Simulation summary

- C$_{6}$H$_{3}$Cl$_{3}$ (C2/c), at 3 GPa: HSEsol calculated smallest direct gap 4.243 eV, hole mass (harmonic mean over directions) 1.409 m_e
- NaGeP (P63mc): DFT (PBEsol) calculated band gap 0.55 eV
- Ag$_{7}$Cu intermetallic (Fm$\bar{3}$m): hybrid DFT (HSE06) calculated band gap 0.00 eV
- CaO (Pm-3m): DFT (r2SCAN) calculated band gap 3.28 eV; vs measured: CaO (Fm-3m): band gap = 7.0 eV
- Ruddlesden–Popper Sr$_{3}$Ti$_{2}$O$_{7}$ (I4/mmm), -3% biaxial strain in the (110) plane: hybrid DFT (HSE06) calculated band gap 3.39 eV; vs measured: unstrained Sr3Ti2O7 (I4/mmm): band gap = 3.14 eV (powder, UV-visible diffuse reflectance)
- ferrocene (C$_{10}$H$_{10}$Fe) (P2$_{1}$/c), at 2 GPa: rVV10 mean electron effective mass 3.35 m_e
- C$_{26}$H$_{26}$I$_{2}$N$_{2}$S$_{3}$ (P$\bar{1}$): TM (remark: doubtful: it includes the strain energy of another functional's geometry) formation energy -0.05 eV/atom
- Ti$_{3}$TaNb$_{2}$GeSi$_{2}$ (Imm2): v2-sregTM density of states within about 0.4 eV of the Fermi level 0.765 states/eV per atom